Calculated properties

| compound | symmetry | system | functional | ionization potential [eV] | observed |
|---|---|---|---|---|---|
| (100) Pb2TlBr4Cl3 surface | #12 | - | r2SCAN+rVV10 | 7.60 | - |
| (100) ZnBa2N2 surface | #72 | - | r2SCAN+rVV10 | 1.63 | - |
| (001) PbFCl-type BaIF surface | - | - | r2SCAN+rVV10 | 6.97 | - |
| (111) BiAgCs2Cl6 double perovskite surface | #225 | - | vdW-DF3-opt2 | 5.54 | BiAgCs2Cl6 (Fm-3m): ionisation energy = 6 eV (film, UPS) |
| (10-10) TiBaO3 surface | #194 | - | r2SCAN+rVV10 | 4.37 | - |
| (101) AlSbO4 surface | #18 | - | r2SCAN+rVV10 | 8.13 | - |
| (110) ferroelectric NaNO2 surface | - | - | r2SCAN+rVV10 | 5.90 | - |
| PbPt2O6 | P-31m | (0001) surface | r2SCAN+rVV10 | 7.35 | - |
| (201) V2HgO6 surface | #12 | - | r2SCAN+rVV10 | 7.83 | - |
| (10-10) CeAsH surface | #194 | - | r2SCAN+rVV10 | 4.44 | - |
| (110) half-Heusler ZnNaAs surface | - | - | r2SCAN+rVV10 | 3.53 | - |
| SrSnWO5 | Pnma | (001) surface | r2SCAN | 5.20 | - |